First-principles data

According to HSE06@PBE, chalcopyrite AgInS2 has a calculated energy gap of 1.36 eV. In experiments on it, the band gap is 1.9 eV (chalcopyrite, direct, at unspecified low temperature, electroreflectance).

At the DFT (PBEsol) level, orthorhombic CHf3N2 (space group Fmmm) shows a calculated energy gap of 0.00 eV.

According to DFT (r2SCAN), the (100) face of tetragonal CrNbO4 (space group I-4m2) (5.8 Å film) has a calculated energy gap of 0.00 eV. In the lab, bulk CrNbO4 (alloy, P42/mnm) shows a band gap of 2.39 eV (UV-vis diffuse reflectance).

At the DFT (PBE) level, the (111) face of cubic Mo3Ni (space group Pm-3m) (4.4 Å film) shows a calculated energy gap of 0.00 eV.

At the r²SCANh level, the (010) face of orthorhombic O3TlV (space group Pbcm) (16.4 Å film) shows a calculated energy gap of 3.67 eV.

According to hybrid DFT (HSE06), tetragonal Pb2Se3Sn (space group I4/mmm) has a calculated energy gap of 0.31 eV. In experiments on Pb2Se3Sn (alloy, Fm-3m), the band gap is 0.1 eV (film, doped, 2 K, infrared Landau-level magneto-spectroscopy).

At the hybrid DFT (HSE06) level, a nanosheet of tetragonal O2PbSn (space group P4mm) (2 layers) shows a calculated energy gap of 1.69 eV.

According to DFT (PBE), rhombohedral Fe2InS8Sc3 (space group R-3m) has a calculated energy gap of 0.00 eV.

At the DFT (PBE) level, monoclinic O3SiZn (space group C2/m) shows a calculated energy gap of 2.65 eV.

At the DFT (PBE) level, the (110) face of thortveitite (O7Sc2Si2) (15.2 Å film) shows a calculated energy gap of 4.12 eV.

According to AM05, cubic perovskite O3SrZr has a calculated energy gap of 3.24 eV.

At the DFT (PBEsol) level, a nanosheet of Br3I3Na2Re shows a calculated energy gap of 0.90 eV.